B<sub>2</sub>CO [Pmn2<sub>1</sub>] by HSE06 -> calculated lowest direct bandgap 3.08 eV
MgBeH<sub>4</sub> [Cmcm] by HSE06 -> calculated lowest direct bandgap 4.65 eV
Ag2S2O5 [P1] by r²SCAN+rVV10 -> calculated lowest direct bandgap 1.50 eV
Si3BP5 [P1] by r²SCAN+rVV10 -> calculated lowest direct bandgap 0.43 eV
Cs<sub>2</sub>AuSn [I-4c2] by HSE06 -> calculated lowest direct bandgap 1.34 eV, calculated E<sub>g</sub> (with SOC) 1.26 eV
In<sub>2</sub>RuMoSe<sub>6</sub> [P1] by r²SCAN+rVV10 -> calculated lowest direct bandgap 0.48 eV
CaNiScO4 [P2/c] by HSE06 -> calculated lowest direct bandgap 3.18 eV, theoretical density 3.91 g/cc
Al<sub>2</sub>SiO<sub>5</sub> [Cmc2<sub>1</sub>] by HSE06 -> calculated lowest direct bandgap 6.13 eV; vs measured: Al2SiO5 (Pnma): band gap = 9.1 eV (single crystal, XPS valence edge plus core-level electron energy loss onset)
Cd<sub>3</sub>BeTe<sub>4</sub> [Pmn2<sub>1</sub>] by HSE06 -> calculated lowest direct bandgap 2.01 eV, theoretical density 5.64 g/cc, formation energy with respect to competing phases 21 meV/atom
RuWO<sub>4</sub>N [C2/c] by r²SCAN+rVV10 -> calculated lowest direct bandgap 0.33 eV
BaNi2SiO6 [Cm] by r²SCAN+U -> calculated lowest direct bandgap 0.87 eV
MgTiWO<sub>6</sub> [P3] by r2SCAN -> calculated lowest direct bandgap 3.26 eV
Na<sub>2</sub>AgCr<sub>2</sub>O<sub>8</sub> [P-1] by HSE06 -> calculated lowest direct bandgap 1.90 eV, theoretical density 3.19 g/cc
Sc<sub>2</sub>TiO<sub>5</sub> [Cmc2<sub>1</sub>] by r²SCAN+U -> calculated lowest direct bandgap 3.88 eV
Bi2FeTe5 [P-3m1] by r²SCAN+rVV10 -> calculated lowest direct bandgap 0.68 eV
K<sub>2</sub>PdH<sub>4</sub> [I4/mmm] by HSE06 -> calculated lowest direct bandgap 3.91 eV